| formula | space group | system | functional | result | lab value |
|---|---|---|---|---|---|
| CsCrSO$_6$ | P312 | - | mBEEF | magnetization M 0.11 μ_B/atom | - |
| ordered Ag$_3$Al$_{0.5}$In$_{1.5}$ | Cm | - | PBEsol | average volume per atom 18.4 Å³/atom | - |
| ordered Pb$_2$CdSe$_{1.5}$Te$_{1.5}$ | Cm | - | r²SCAN | direction-averaged hole mass m$_h$ (harmonic mean) 0.218 m_e | - |
| Bi$_2$S$_2$Te | Immm | - | PBEsol | E$_{form}$ -0.25 eV/atom | - |
| Ta$_4$Ir$_5$As$_5$ | I$\bar{4}$ | - | MACE-MPA-0+D3(BJ) (machine-learned potential) | lowest Γ-point phonon frequency excluding acoustic modes (imaginary reported as negative) 54.17 1/cm | - |
| CuMg$_3$O$_4$ | R$\bar{3}$m | keeping the CdMg$_3$O$_4$ lattice | PBEsol | theoretical band gap 0.00 eV | - |
| Ta$_2$MoO$_6$ | P$\bar{3}$1m | - | PBEsol+U | density of electronic states g(E) within roughly 0.2 eV on either side of the Fermi level 0.386 states/eV per atom; spin polarization P close to the Fermi level 18.66 %; largest local magnetic moment (spin contribution) 2.197 μ_B | - |
| C$_{34}$H$_{44}$ | P$\bar{1}$ | at 1 GPa | HSE06+D3 | length of lattice vector a 5.221 Å; b-axis lattice constant 8.264 Å; lattice parameter c 14.57 Å; calculated density 1.252 g cm⁻³; average nearest-neighbor distance ⟨d$_{NN}$⟩ 1.127 Å; minimum distance from C to its nearest neighbors 1.078 Å | C34H44 (P-1): a = 5.392, b = 8.66, c = 15.19 Å (single crystal, 223.2 K, single-crystal X-ray diffraction, on the paper's own axes) |
| Ta2TiNb12 | I4/m | -0.75% uniaxial strain along [001] | PET-MAD-S 1.6 (machine-learned potential) | average volume per atom 18.1 Å³/atom | - |
| MoRuCo | P63/mmc | on the lattice of TaRuCo | LAK | magnetization M 0.24 μ_B/atom | - |
| NaLuTe$_2$ | R$\bar{3}$m | - | PBEsol | elastic tensor component C$_{13}$ 19.50 GPa; elastic tensor component C$_{33}$ 47.15 GPa; elastic tensor component C$_{44}$ 19.49 GPa; Poisson's ratio from the Hill-averaged bulk and shear moduli 0.242; longitudinal acoustic velocity (polycrystalline average) 3.099 km s⁻¹; transverse elastic wave velocity in the polycrystal 1.808 km s⁻¹ | - |
| Sn2MgO3 | Pmn21 | +1% biaxial strain in the (001) plane | HSE06 | average electron effective mass 0.46 m_e | - |